Calculations on H10N2Si5Te2 (C2/c) (under 6 GPa pressure) with hybrid DFT (HSE06) yield a calculated band gap Eg of 2.7 eV.

With r2SCAN+SOC, we obtain for AlB2Fe2 MAB phase a calculated band gap Eg of 0.0 eV. In the lab, it shows a band gap of 0 eV (metallic, no gap).

With DFT (LDA), we obtain for wolframite-type indium vanadate ((100) plane strained biaxially by +2%) a calculated band gap Eg of 1.5 eV.

With DFT (LDA), we obtain for Pt5Ni4Cu (P4/mmm) a calculated band gap Eg of 0.0 eV.